Calculated properties

crystal & space group & system & expt. & method & volume [Å³ per atom] \\
\hline
CaF2-type NiSi2 & - & +0.75% biaxial strain in the (110) plane & unstrained NiSi2 (Fm-3m): volume 13.17 Å³/atom (diffraction) & optPBE-vdW & 13.8 \\
NaAcPb2Se2S2 & Imm2 & - & - & r2SCAN meta-GGA & 28.4 \\